compound & symmetry & case & functional & remark & result & measured \\
\hline
Sn₂OFBr & Cmme & (110) face, 5.1 Å slab & HISS & - & IP 6.06 eV & - \\
TiZnN₂ & Pna2₁ & (010) face, 13.0 Å slab & r2SCAN & - & IP 4.60 eV & - \\
La₅CSe₄ & I4 & neutral Laᵢ, 40-site supercell & PBEsol & - & density of states N(E) averaged over approximately EF ± 0.4 eV 0.479 states/eV per atom & - \\
Mg2CrCo3S8 & R-3m & Sn substituting for Co, 1 in 6 & PBEsol+SOC & not the ground state & total magnetic moment per cell 6.998 μB; maximum local spin moment 2.782 μB; largest orbital moment magnitude on any atom 0.021 μB & - \\
GaSrN & P4/nmm & (110) face, 10.7 Å slab & HSE06 & - & density of states N(E) averaged over approximately EF ± 0.2 eV 0.151 states/eV per atom & - \\
tetragonal SiS₂ & - & - & MACE-MPA-0 (machine-learned potential) & - & elastic modulus C44 25.44 GPa; ν (Hill average) 0.226; speed of sound (longitudinal, polycrystalline) 4.736 km s⁻¹; polycrystalline transverse sound velocity 2.818 km s⁻¹; Debye temperature (elastic) 325.6 K & - \\
AlPd₅Mg₂ & Pbam & (100) face, 13.5 Å slab & r2SCAN & - & theoretical band-gap energy 0.00 eV & - \\
Al₃AuY₄ & P4/mmm & (110) face, 12.6 Å slab & rev-vdW-DF2 & - & density of states N(E) averaged over approximately EF ± 0.2 eV 0.658 states/eV per atom & - \\
Sn₂NiFeV₂ & I-42d & - & MACE-MPA-0 (machine-learned potential) & - & elastic modulus C44 23.17 GPa; ν (Hill average) 0.375; speed of sound (longitudinal, polycrystalline) 4.771 km s⁻¹; polycrystalline transverse sound velocity 2.133 km s⁻¹; Debye temperature (elastic) 280.1 K & - \\
Cd4SSe3 & Pm & neutral Se-on-Cd antisite (site 5 of 8), 32-atom cell & PBEsol & - & theoretical largest energy gap near the Fermi level 0.403 eV; theoretical energy separation between the highest filled and lowest empty states 0.403 eV & - \\
Mo2V2STe7 & P3m1 & - & LDA & - & density of states N(E) averaged over approximately EF ± 0.4 eV 0.434 states/eV per atom; spin polarisation of the electronic states near the Fermi level -10.69 %; maximum local spin moment 1.162 μB & - \\
ScMnF5 & C2/c & neutral F vacancy (site 1 of 3), 28-atom cell & r2SCAN+rVV10 & - & total magnetic moment per cell 19 μB; maximum local spin moment 4.336 μB & - \\
Ag₃NO₃Se & R3c & Bi_Se, substitution level 1/4 & r2SCAN & - & total magnetic moment per cell 0.999 μB; maximum local spin moment 0.134 μB & - \\
CuCdAlS3 & Cm & (010) surface, 5.7 Å film & r2SCAN+D3(BJ)-ATM & - & electron affinity χ 3.83 eV & - \\
CsSnSbBr6 & P312 & (11-20) surface, 7.4 Å film & vdW-DF-cx & doubtful: it includes the strain energy of another functional's geometry & γ_surf 0.16 J/m² & - \\
ordered MgZr₀.₂₅Ti₀.₇₅O₃ & P-1 & - & rSCAN & - & harmonic mean of the directional hole effective masses 0.811 m_0 & - \\
LuNa₃Cl₆ & R-3 & - & r2SCAN & - & harmonic mean of the directional hole effective masses 1.177 m_0 & - \\
ordered Na₀.₅Li₀.₅BeAs & P-3m1 & (11-20) face, 7.6 Å slab & sX-LDA & doubtful: it includes the strain energy of another functional's geometry & γ_surf 0.75 J/m² & - \\
AgScP₂Se₆ & P-31c & sheet, 4 monolayers & HISS & doubtful: the cell may not be fully relaxed & IP 6.70 eV & - \\
Zr8Au & I4/mmm & (100) surface, 4.8 Å film & PBEsol & - & γ_surf 1.90 J/m² & - \\
Nb₁₂TaSb₃ & Pmmm & neutral V_Nb (site 1 of 5), 32-site supercell & r2SCAN & - & density of states N(E) averaged over approximately EF ± 0.4 eV 0.797 states/eV per atom & - \\
BaAl2S4 & P4/nbm & - & r2SCAN+SOC & doubtful: it includes the strain energy of another functional's geometry & E_form -1.76 eV atom⁻¹ & - \\
InAl4P3As2 & Imm2 & - & HSE06 & - & E_form -0.61 eV atom⁻¹ & - \\
SiO₂ & Cmc2₁ & N_O (site 2 of 5), substitution level 1/16 & PBEsol & - & theoretical largest energy gap near the Fermi level 4.107 eV; theoretical energy separation between the highest filled and lowest empty states 0.691 eV & SiO2 (P3221): optical gap 8.5 eV (the onset of absorption, not the exciton's peak, at 80 K, by optical absorption, on a single crystal) \\